First-principles data

We ran DFT (PBE) on a (110) film of RuAl (about 11 Å thick, with Ta for the outermost Al) and found that its workfunction is 4.8 eV.
When the (11-20) surface of BaAgAs [P63/mmc] (11.4 Å film) is calculated with HSE06+D3(BJ), the VBM depth below vacuum is 3.8 eV.
When CdCl2-type NiI2 [#166] is calculated with DFT (LDA) (remark: not the ground state), the calculated bandgap is 0.0 eV. When it is measured, the optical gap is 1.58 eV (assuming an indirect gap, at 7 K, from a Tauc plot of photocurrent, on a thick exfoliated flake).
When VCr5Si2 [P-4m2] is calculated with DFT (r2SCAN), the crystal density is 6.672 g/cc, the mean nearest-neighbour (NN) spacing is 2.305 Å, the lattice parameter along the a axis is 4.503 Å, the lattice parameter c is 4.506 Å, the average distance between V and its 14 nearest neighbours is 2.620 Å and the average distance between Cr and its 14 nearest neighbours is 2.616 Å.
When MnMgBaO3 [#5] is calculated with DFT (PBE), the calculated largest energy gap near the Fermi level is 1.037 eV and the calculated gap between the highest occupied and lowest unoccupied levels is 1.037 eV.
We ran DFT (PBEsol) on the (110) surface of AlN [F-43m] (4.7 Å film) and found that its EA is 3.7 eV. In the lab, AlN (wurtzite, P63mc) shows an electron affinity of 1.9 eV (298 K).
We ran DFT (r2SCAN) on an AlCuCo(110) slab [#107] (10.0 Å film) and found that its calculated bandgap is 0.0 eV.
When an antifluorite Ca2Si(111) slab (16.6 Å film) is calculated with r2SCAN+D3(BJ), the VBM depth below vacuum is 2.9 eV.
We ran DFT (LDA) on the point defect Bi_Sn (site 4 of 4) in ordered Sn0.8Ge0.2SSe [#156] (8.33% Bi) and found that its calculated gap between the highest occupied and lowest unoccupied levels is 0.000 eV.
We ran WC on the (010) surface of TaNbP2 [Pc] (4.7 Å film) (remark: doubtful: it includes the strain energy of another functional's geometry) and found that its surface energy per unit area is 2.3 J/m².
When the point defect Cd_Tl in TlMgH3 [#221] (1 in 8) is calculated with DFT (LDA) (remark: doubtful), the total spin moment m_s of the cell is 0.406 μ_B and the maximum spin magnetic moment on a single atom is 0.109 μ_B.
We ran PW91 on an AgLi3(0001) slab [#194] (11.6 Å film) and found that its density of electronic states g(E) within roughly 0.2 eV on either side of the Fermi level is 0.500 states/eV per atom.
We ran SevenNet-0 (machine-learned potential) on the neutral point defect Hf_Ti (site 2 of 2) in ordered Hf0.25Zr0.25Ti0.5O2 [#82] (24-atom cell, from the pure elements) and found that its E_form is -1.1 eV.
We ran PET-OMat-S (machine-learned potential) on the point defect Li_Cd in ordered Mg0.5Cd0.5S0.5Se0.5 [#156] (1 in 9) and found that its energy of substitution is -0.6 eV.
We ran PET-OMAD-S (machine-learned potential) on an ordered GaP0.5Sb0.5(11-20) slab [#160] (4.0 Å film) and found that its surface energy per unit area is 0.5 J/m².
When PtNiZr2Ge2 [#115] is calculated with DFT (PBEsol), the lattice parameter along the a axis is 4.215 Å, the lattice parameter c is 18.11 Å, the crystal density is 9.003 g/cc, the mean nearest-neighbour (NN) spacing is 2.579 Å and the average distance between Zr and its 4 nearest neighbours is 2.593 Å.